Calculated properties

Calculations on magnesium ditelluride (MgTe$_2$) in Pnnm with HSE06 yield a calculated band-gap energy of 1.41 eV. Calculations on Cu1 Os1 Re3 in P$\bar{3}$m1 with r²SCAN yield a D$_{calc}$ of 19.12 g/cm³, an energy relative to the most stable decomposition products of 102 meV/atom, an energy of cohesion of 6.77 eV/atom and a N(E$_F$) of 0.57 per eV per atom. With r2SCAN+rVV10, we obtain for ordered HgAs$_{0.75}$P$_{1.25}$ in P1 an a-axis lattice thermal conductivity at 300 K (r2SCAN, phonon BTE) of 1.16 W m-1 K-1, a b-axis κ$_l$ at T = 300 K obtained by solving the BTE with the r²SCAN functional of 1.17 W m-1 K-1, a κ$_L$,c(300 K) from DFT (r2SCAN) + phonon BTE of 1.54 W m-1 K-1, a phonon MFP at 50% of cumulative κ$_L$ at 300 K from the Boltzmann transport equation with r2SCAN of 27.8 nm, an isotope-pure κ$_{ph}$ at T = 300 K, averaged over directions (BTE, r2SCAN) of 1.30 W m-1 K-1 and a four-phonon scattering fraction for heat-carrying modes at 300 K from the Boltzmann transport equation with r2SCAN of 17.7 %. Calculations on Cu3 In6 Li3 S14 Sn2 in P1 with r2SCAN+rVV10 yield a V/N of 22.3 Å^3/atom. With r2SCAN+rVV10, we obtain for the S1 Sb2 Sc3 (10$\bar{1}$3) surface in P$\bar{3}$m1 a surface energy of 0.85 J/m^2. With r²SCAN, we obtain for the (210) surface plane of holmium dodecaboride (HoB$_{12}$) in Fm$\bar{3}$m a surface energy of 3.13 J/m^2. With r²SCAN, we obtain for B4 N1 Sc2 Ti1 in R3m a G of 211 GPa and a Young modulus of 479 GPa. With r2SCAN+rVV10, we obtain for CdSnI6 in R3 a net magnetization of 0.00 Bohr magnetons per atom. Calculations on Bi2 O6 Zn1 in P4$_2$/mnm (temperature: 300, grain: 50) with Boltzmann equation in r2SCAN (remark: without scattering by electrons) yield a lattice thermal conductivity (κ$_{xx}$ + κ$_{yy}$ + κ$_{zz}$)/3 at 300 K (r2SCAN, BTE) of 7.85 W m-1 K-1, a 300 K lattice thermal conductivity (LTC) in the lowest-κ direction from r2SCAN Boltzmann transport calculations of 7.67 W m-1 K-1, a lattice thermal conductivity anisotropy ratio κ$_{max}$/κ$_{min}$ at 300 K (BTE, r2SCAN) of 1.04 and a r2SCAN orientationally averaged lattice thermal conductivity κ$_{lat}$ for 50 nm grains at 300 K of 4.5 W m-1 K-1. In the lab, GaAlO3 (alloy, R-3c) shows a band gap of 6.45 eV (film, XPS energy-loss onset). Calculations on GaAlO3 in Pna21 with HSE06 yield a calculated minimum vertical gap between the valence and conduction bands of 5.45 eV. Calculations on Ba1 Nb1 O6 Ta1 in P2/m with r2SCANh yield an optical dielectric constant of 4.48, a lowest zone-center optical phonon frequency of -61 cm-1 and a wavenumber of the highest vibrational mode at the Brillouin zone center with TO–LO splitting of 861 cm-1. With r2SCAN+rVV10, we obtain for RaHfSe3 in C2/m (no spin) a V/N of 29.1 Å^3/atom. With r²SCAN, we obtain for the As4 Sn3 (111) surface in P$\bar{4}$3m (remark: may be polar) a surface energy of 0.60 J/m^2. Calculations on Al1 Cu3 Ga2 O6 in P6$_3$/mcm with r2SCAN+U yield a net magnetization of 0.00 Bohr magnetons per atom. With r²SCAN, we obtain for C1 Re8 W1 in Pmn2$_1$ a bulk modulus B$_0$ of 384 GPa. With HSE06, we obtain for CdAlSbSe in Pmn21 a calculated minimum vertical gap between the valence and conduction bands of 1.48 eV. Experimentally, ZnO (P63mc) has a band gap of 3.2 eV (300 K). Calculations on B4 zinc oxide with DD-RSH-CAM with spin-orbit coupling yield a calculated band-gap energy of 3.92 eV. With r²SCAN, we obtain for ScSbO4 in Cmmm a V/N of 11.9 Å^3/atom. As measured, WO3 (P21/c) has a volume of 13.24 Å³/atom (diffraction). With r2SCAN+U, we obtain for tungsten trioxide (WO$_3$) in P6 a V/N of 14.2 Å^3/atom. Calculations on Ni4 O9 Ta2 in Pbcn with r2SCAN+U yield a D$_{calc}$ of 7.71 g/cm³ and an energy relative to the most stable decomposition products of 13 meV/atom. With PBEsol, we obtain for Co4 Ni4 Pd1 in I4/mmm an electron-phonon resistivity at 300 K along the direction of highest conductivity of 2.31 micro-ohm cm, an average current spin polarisation with electron–phonon scattering alone of 95 %, an unsigned mean current spin polarisation with phonon scattering alone of 95 % and a highest spin polarisation of the phonon-limited conductivity along any direction of 96 %. Calculations on Ge2 Li3 Pt1 in I4$_1$/amd with PBEsol yield a bulk modulus B$_0$ of 76 GPa. With r²SCAN, we obtain for Be1 Se2 Zn1 in I$\bar{4}$2d an electronic dielectric permittivity ε$_{el}$ (r2SCAN meta-GGA) of 6.00. With r²SCAN, we obtain for Hg3 Pb1 Tl4 in Im$\bar{3}$m a V/N of 28.8 Å^3/atom. With r²SCAN, we obtain for the B4 V1 (110) surface in Immm a surface energy of 2.60 J/m^2. With r²SCAN, we obtain for Ge2 O1 S7 Si2 in I4$_1$/a a V/N of 24.4 Å^3/atom. With r²SCAN, we obtain for Nb3Re2N4 in P63/mmc a D$_{calc}$ of 11.82 g/cm³, an energy relative to the most stable decomposition products of 66 meV/atom, an energy of cohesion of 6.84 eV/atom and a N(E$_F$) of 0.14 per eV per atom. Calculations on Ba$_8$Bi$_3$C$_6$H$_6$Te$_3$I$_4$F$_{15}$ in P3 with rev-vdW-DF2 yield a V/N of 20.9 Å^3/atom. With r²SCAN, we obtain for the As1 O13 Pb4 Sn2 Ta1 (001) surface in P2$_1$ a surface energy of 0.64 J/m^2. Calculations on Cu1 P2 Si1 in I$\bar{4}$2d (spin-orbit: if heavy) with r²SCAN yield a logarithmic average phonon frequency ω$_{log}$ in r2SCAN, including any spin-orbit correction of 15.6 meV, a clean-limit λ$_L$ (r2SCAN, SOC-corrected where applicable) of 64 nm, a clean-limit coherence length (r2SCAN, with any SOC correction) of 93 nm, a relative spread of the superconducting gap over the Fermi surface (r2SCAN, with any SOC correction) of 34 % and a λ⟨ω²⟩ (r2SCAN, with any SOC correction) of 496 meV². With r²SCAN, we obtain for the Ir2 O12 Rb2 Ti1 W1 (10$\bar{1}$) surface in Cm (remark: may be polar) a surface energy of 0.74 J/m^2. With HSE06, we obtain for Au1 In1 O2 in R$\bar{3}$m a calculated minimum vertical gap between the valence and conduction bands of 2.50 eV, a calculated band-gap energy (incl. SOC) of 0.99 eV, a D$_{calc}$ of 9.68 g/cm³ and an energy relative to the most stable decomposition products of 23 meV/atom.